MgSiN2 (magnesium silicon nitride) in R3m, rhombohedral, using the MgGeN2 cell parameters
functional: MACE-MPA-0 (machine-learned potential)
stiffness matrix element C44: 52.19 GPa

LaNbO4 (lanthanum niobate) in P-4m2, tetragonal
functional: SevenNet-0 (machine-learned potential)
volume per atom: 12.6 A^3/atom
experiment: LaNbO4 (C2/c): volume 13.85 Å³/atom (diffraction)

ScInO3 in R32, rhombohedral
functional: PBEsol
theoretical min. direct gap: 3.112 eV

Ag2NiV2F14 in C2/m, monoclinic
functional: PBE+U
largest on-site spin moment: 1.850 Bohr magnetons

ordered Sc0.5In0.5N in P4/mmm, tetragonal
functional: LDA
remark: without LO-TO splitting
highest phonon wavenumber at q = 0 (without LO–TO splitting): 520 cm⁻¹

CsCu4Se3 in P4/mmm, on the lattice of CsAu4Se3
functional: LDA
total density of states (TDOS) at E_F: 0.463 states/eV per atom

CdHgTe2 in P4/mmm, +1.5% uniaxial strain along [001]
functional: LDA
density of states within about 0.2 eV of the Fermi energy: 0.481 states/eV per atom
E_strained − E_unstrained: 1.769 meV atom⁻¹
tension-positive uniaxial stress: 1.387 GPa

AlBN2 in C2/m, monoclinic
functional: SevenNet-l3i5 (machine-learned potential)
remark: doubtful: it includes the strain energy of another functional's geometry
formation enthalpy: -0.84 eV/atom

Ga3AlSb4 in P-4m2
functional: r²SCAN
theoretical min. direct gap: 0.693 eV

Al2NP in P3m1, trigonal
functional: HSEsol
theoretical min. direct gap: 0.189 eV

ordered Sn0.5Ge0.5 in P6_3/mmc, hexagonal, under 4 GPa pressure
functional: r²SCAN
remark: doubtful
⟨v_F⟩: 11.10 10⁵ m/s

CdSn5S6 in Pm, +0.75% biaxial strain in the (010) plane
functional: HSEsol
theoretical min. direct gap: 1.216 eV

HfGeO4 in P-4m2
functional: PBE
remark: without LO-TO splitting
highest phonon wavenumber at q = 0 (without LO–TO splitting): 708 cm⁻¹

ordered Cd0.25Hg0.25Zn0.5S in Cm, monoclinic, (010) biaxial strain, ε = -1.2%
functional: PBE0@PBE
theoretical band gap E_g: 2.59 eV

hexagonal GST-147 in P-3m1, trigonal
functional: rVV10
volume per atom: 33.1 A^3/atom

Ti10CuSn6 in P-31m, +4.5% shear strain between [1-100] and [11-20]
functional: PBEsol
density of states within about 0.4 eV of the Fermi energy: 0.959 states/eV per atom
E_strained − E_unstrained: 4.531 meV atom⁻¹
shearing stress (τ): 2.034 GPa

ordered Hf0.2Zr0.8O2 in I4/m, tetragonal
functional: LDA
remark: doubtful
hole eff. mass (directional harmonic avg.): 0.697 m0

NbZrTi2O8 in Pmm2, orthorhombic
functional: PBEsol
volumetric mass density: 5.530 g/cc
average nearest-neighbor distance: 1.969 Å
cell length a: 3.459 Å
unit cell dimension b: 3.477 Å
lattice parameter c: 10.18 Å
mean bond length between the Nb site and its 4 nearest neighbours: 1.967 Å

ordered Mn3Al0.5Ga0.5C in P4/mmm, tetragonal, using the Mn6InGaC2 cell parameters
functional: WC
net magnetization: 0.97 μB per atom

PbSi5C6 in P3m1
functional: PET-OMAD-S+D3(BJ) (machine-learned potential)
stiffness matrix element C44: 106.4 GPa

HfNbCN in R3m, rhombohedral, (0001) biaxial strain, ε = +4.5%
functional: PET-MAD-S 1.6 (machine-learned potential)
volume per atom: 12.2 A^3/atom

Sb2S3 (antimony trisulfide) in R-3m, rhombohedral
functional: PET-OMAD-S+D3(BJ) (machine-learned potential)
remark: without LO-TO splitting
highest phonon wavenumber at q = 0 (without LO–TO splitting): 293 cm⁻¹

Co2Cu3Al2 in R3m, rhombohedral, (0001) biaxial strain, ε = +0.5%
functional: PET-OMat-S (machine-learned potential)
E_strained − E_unstrained: 0.464 meV atom⁻¹
average in-plane stress (σ_xx + σ_yy)/2 (tensile > 0): 1.189 GPa

ordered Ge0.25Si0.75O2 in P2/m, monoclinic, using the SnSi3O8 cell parameters
functional: PBEsol
hole eff. mass (directional harmonic avg.): 1.334 m0

PNbS4 in I-4, +1% biaxial strain in the (001) plane
functional: SevenNet-l3i5 (machine-learned potential)
volume per atom: 28.2 A^3/atom

VSeTe, free-standing 2D crystal
functional: PBE
in-plane ⟨Y_2D⟩: 64.82 N/m
largest on-site spin moment: 0.971 Bohr magnetons

ZrSiO4 in P21/c
functional: PBEsol
theoretical min. direct gap: 2.725 eV

ordered CrW0.5Mo0.5N2 in Cm, monoclinic, (100) biaxial strain, ε = -2.4%
functional: PET-OMat-S (machine-learned potential)
volume per atom: 8.9 A^3/atom

GaAl2N3 in P3m1, +1% biaxial strain in the (0001) plane
functional: PET-OMAD-S (machine-learned potential)
E_strained − E_unstrained: 2.844 meV atom⁻¹
average in-plane stress (σ_xx + σ_yy)/2 (tensile > 0): 4.155 GPa

Na3TaNb2O9 in Amm2, orthorhombic
functional: MACE-MPA-0 (machine-learned potential)
lowest q = 0 optical phonon frequency ν_opt (minus sign if imaginary): 55.94 cm⁻¹

La2Tm2NiO7 in C2/m, monoclinic
functional: PBE+U
cell length a: 13.08 Å
unit cell dimension b: 3.857 Å
lattice parameter c: 9.242 Å
β angle of the conventional unit cell: 134.0 °

NbSiC2 in P3m1, trigonal
functional: PET-OMat-S (machine-learned potential)
Hill shear modulus: 45.02 GPa
Young's modulus (Voigt–Reuss–Hill average): 125.0 GPa
stiffness matrix element C11: 319.1 GPa
stiffness matrix element C12: 109.7 GPa
stiffness matrix element C13: 114.4 GPa
stiffness matrix element C33: 380.4 GPa